DFT results

Calculations on scheelite-type BaWO4 with r2SCAN+U yield a Γ_4ph/Γ_total of heat-carrying phonons at room temperature (r2SCAN+U, BTE) of 9.0 % and a Δκ_lat/κ_lat on full isotopic enrichment of every element (r2SCAN+U, 300 K) of 0.32 %.

Calculations on the (107) face of NbAs (niobium arsenide) (space group I4_1md, tetragonal) with r2SCAN+rVV10 yield a surface energy γ of 2.3 J/m².

Calculations on Li2Ti3NbN6 (space group C2/m) (gap: HSE06, wavelength: 193, period: 100, width: 30, height: 150) with Meep, on r2SCAN yield a 193 nm extinction ratio as a wire-grid polarizer of 27.8 dB and an optical transmission through the wire-grid polarizer (WGP) at 193 nm of 28 %.

With r2SCAN+rVV10, we obtain for CaRu2As2 (space group I4/mmm) a computed band gap of 0.0 eV.

With r²SCAN, we obtain for the (100) pyrite-type ZnSe2 surface (space group Pa-3, cubic) a VBM depth below vacuum of 5.2 eV.

Calculations on InHf3N2 (indium hafnium nitride) (space group P6_3/mmc, hexagonal) with r²SCAN yield an E_form of -1.4 eV/atom.

Calculations on the (111) intermetallic PtPb2 surface (space group Fm-3m, cubic) with r²SCAN yield a surface energy γ of 0.4 J/m².

With r2SCAN+rVV10, we obtain for Bi3InO7 (bismuth indium oxide) (space group C222_1, orthorhombic) a volume per atom of 14 Å³/atom.

With r²SCAN, we obtain for Ca3Hf2O7 (calcium hafnium oxide) (space group Cmc2_1, orthorhombic) an E_form of -3.6 eV/atom.

With r²SCAN, we obtain for Cu2Ta4O11 (copper tantalum oxide) (space group C2/c, monoclinic) a computed band gap of 1.5 eV.

Calculations on Zr2SbO2 (space group I4/mmm) with r²SCAN yield a ρ of 7.07 g/cm3, an energy relative to competing phases of 74 meV/atom, a cohesive energy of 6.42 eV/atom and a DOS at the Fermi level of 0.30 per eV per atom.

With r²SCAN, we obtain for La3HgO2 (lanthanum mercury oxide) (space group Immm, orthorhombic) a ρ of 7.70 g/cm3, an energy relative to competing phases of 9 meV/atom, a cohesive energy of 5.23 eV/atom and a DOS at the Fermi level of 0.56 per eV per atom.

Calculations on orthorhombic LuAlO3 (temperature: 300, mass of: O, mass: 4.0) with Boltzmann equation in r2SCAN, with O's mass set to 4 yield an average lattice thermal conductivity at room temperature (BTE, r2SCAN) with the atomic mass of one element changed of 21.89 W/m-K, a largest principal value of the r2SCAN BTE lattice thermal conductivity tensor at room temperature with the mass of one element artificially altered of 23.23 W/m-K, a r2SCAN BTE phonon thermal conductivity κph in the direction of poorest heat conduction at room temperature, with one element assigned a different mass of 20.58 W/m-K, a κ_lat anisotropy ratio (max/min) at room temperature from the r2SCAN phonon BTE with mass substitution on a single element of 1.13, an isotopically pure average lattice thermal conductivity at room temperature (r2SCAN, BTE, one element's mass changed) of 21.93 W/m-K and an average phonon linewidth-to-frequency ratio at room temperature from the r2SCAN Boltzmann transport equation with the mass of one element modified of 1.04 %.

Calculations on the (110) surface of Sn5O6 (space group P21/c) with r2SCAN+rVV10 yield a surface energy γ of 0.7 J/m².

Calculations on the (110) surface of CaCu3Mn2Ru2O12 (space group C2/m) with r²SCAN yield a surface energy γ of 1.4 J/m².

Calculations on MgNi2Sn (space group Fm-3m) with r²SCAN yield a volume per atom of 14 Å³/atom. When it is measured, the volume is 14.17 Å³/atom (diffraction).

With r²SCAN, we obtain for Zr3CuC (zirconium copper carbide) (space group Cmcm, orthorhombic) a volume per atom of 17 Å³/atom.

With r2SCAN+rVV10, we obtain for CuSb (copper antimonide) (space group P6_3/mmc, hexagonal) a ρ of 8.10 g/cm3, an energy relative to competing phases of 31 meV/atom, a cohesive energy of 3.43 eV/atom and a DOS at the Fermi level of 0.44 per eV per atom.

Calculations on Ag2CuRuO4 (silver copper ruthenium oxide) (space group P2/m, monoclinic) with r2SCANh yield a computed minimum direct band gap of 1.28 eV, a ρ of 7.30 g/cm3 and an energy relative to competing phases of 2 meV/atom.

With r2SCAN+U, we obtain for the (010) surface of BaCr2(P2O7)2 (space group P-1) a surface energy γ of 0.8 J/m².

Calculations on Sr3MnN3 (strontium manganese nitride) (space group P6_3/m, hexagonal) with r²SCAN yield a largest atomic magnetic moment of 1.29 μ_B, a μ_0M_s of 0.18 T, a Fermi-level spin polarization magnitude of 99 % and an E(lowest non-FM order) − E(FM) of 16 meV per magnetic atom.

With r2SCAN+U, we obtain for KNiPO4 (space group Pna2_1, orthorhombic) a largest atomic magnetic moment of 1.69 μ_B, a μ_0M_s of 0.00 T and an E(lowest non-FM order) − E(FM) of -6 meV per magnetic atom.

Calculations on PrZnSbO (space group P4/nmm, tetragonal) with HSE06 (remark: 4f levels left out) yield a computed band gap of 0.8 eV.

Calculations on LiNbO2 (lithium niobium oxide) (space group P6_3/mmc, hexagonal) with r2SCAN+rVV10 yield an E_form of -2.7 eV/atom.